Computed values

compound & space group & system & functional & remark & result & lab value \\
\hline
2H-WS2 & #194 & vanadium incorporated on the tungsten sublattice, under +4.5% of biaxial strain in the (0001) plane, 1 in 8 & PBE+D3(BJ) & - & unit-cell edge length a 3.296 Å; lattice parameter c 11.85 Å; ⟨dNN⟩ (dopant site, 6-fold coordination) 2.395 Å; relative change in volume per atom -0.944 % & - \\
Ge3Si & R3m & (11-20) surface, 11.8 Å film, hydrogen-capped & DFT (LDA) & - & calculated smallest direct gap 0.822 eV & - \\
monoclinic BaSrPb2 intermetallic & #6 & - & PET-OMat-S (machine-learned potential) & - & volume per atom 40 Å3/atom & - \\
monoclinic Si4GeSn3 & #3 & - & PET-OMAD-S (machine-learned potential) & - & formation energy per atom 0.1 eV per atom & - \\
tetragonal SnSi2Ge3 & #119 & carbon incorporated on the germanium sublattice (CGe) (next to 4 Si), 3.7% C & DFT-PBEsol & - & calculated highest occupied to lowest unoccupied eigenvalue gap 0.000 eV & - \\
trigonal Hf4Al2CN & #164 & - & DFT-PBE & - & DOS within ~0.4 eV of EF 0.339 states/eV per atom & - \\
AlBNAs & R3m & (11-20) surface, 6.5 Å film & HSE06@PBE & - & IP 5.4 eV & - \\
monoclinic W2MoSi6 (tungsten molybdenum silicide) & #12 & neutral tungsten vacancy (VW), 27-atom cell, from the pure elements & SevenNet-l3i5 (machine-learned potential) & - & formation energy E_f 2.9 eV & - \\
rutile SnO2 & P42/mnm & (001) surface, 6.5 Å film & DFT-PBE & - & mean nearest-neighbour (NN) spacing 2.004 Å; slab thickness between the outermost nuclei 5.175 Å; minimum interatomic distance 1.986 Å & - \\
orthorhombic SrCaPt2Cd intermetallic & #44 & - & SevenNet-0 (machine-learned potential) & - & lowest zone-centre optic mode frequency (negative when imaginary) 58.64 cm⁻¹ & - \\
GaAlTe2 (gallium aluminum telluride) & - & neutral aluminum antisite on the gallium site (AlGa) in a sheet, under -0.8% of biaxial strain in its plane, 36-atom cell & DFT-PBEsol & - & thickness excluding van der Waals radii 5.140 Å; average nearest-neighbor outward relaxation at the defect site 0.021 Å; maximum displacement of a host atom from its unrelaxed position 0.043 Å & - \\
trigonal CoPdNiSi6 (cobalt palladium nickel silicide) & #156 & ruthenium incorporated on the nickel sublattice (RuNi), 1 in 4 & DFT (r2SCAN) & - & unit-cell edge length a 3.834 Å; lattice parameter c 9.785 Å; ⟨dNN⟩ (dopant site, 8-fold coordination) 2.413 Å; relative change in volume per atom 1.276 % & - \\
(1 1 0)-oriented CsCl-type YRh surface & - & 9.6 Å film & DFT-PBEsol & - & E_vac − EF 3.6 eV & - \\
tetragonal Na4SnS4 (sodium tin sulfide) & #114 & (0 0 1) slab, 13.9 Å film & DFT-PBEsol & - & surface energy per unit area 0.4 J/m2 & - \\
orthorhombic MgAgN (magnesium silver nitride) & #62 & (0 1 0) slab, 7.1 Å film & DFT-PBEsol & doubtful & DOS within ~0.2 eV of EF 0.183 states/eV per atom & - \\
hexagonal Zr2TaC (zirconium tantalum carbide) & #194 & neutral tantalum self-interstitial (Ta_i), 32-atom cell & DFT (r2SCAN) & - & maximum displacement of a host atom from its unrelaxed position 0.921 Å & - \\
tetragonal LiMgAs (lithium magnesium arsenide) & #129 & (1 0 0) slab, 9.8 Å film & PBE+D3(BJ) & doubtful: it includes the strain energy of another functional's geometry & surface energy per unit area 1.2 J/m2 & - \\
Mo2S3Se & P21/m & sheet, 2 layers & r2SCAN+D3(BJ) & - & electron band mass 0.48 m_0 & - \\
orthorhombic WVS3Te & #31 & 2D form, 1 layer & optB88-vdW & doubtful: it includes the strain energy of another functional's geometry & formation energy per atom -0.7 eV per atom & - \\
(1 1 1)-oriented fcc Zr surface & - & 10.3 Å film & MEAM (force field) & - & surface energy per unit area 2.1 J/m2 & Zr (α (hcp), P63/mmc): mean surface energy 1.9 J/m² \\
monoclinic Sb4SSeTe4 & #8 & - & GLLB-SC & - & directionally averaged hole effective mass (harmonic mean) 0.091 m_0 & - \\
B2PSb & P3m1 & (11-20) surface, 8.7 Å film & DFT (r2SCAN) & - & electron affinity χ 4.5 eV & - \\
orthorhombic Pt2In3Al intermetallic & #65 & (0 1 0) slab, 18.8 Å film & PET-OMat-S (machine-learned potential) & - & surface energy per unit area 0.9 J/m2 & - \\
orthorhombic PtSi & Pnma & - & DFT-PBEsol & - & formation energy per atom -0.7 eV per atom & formation enthalpy -120 kJ/mol (298.15 K) \\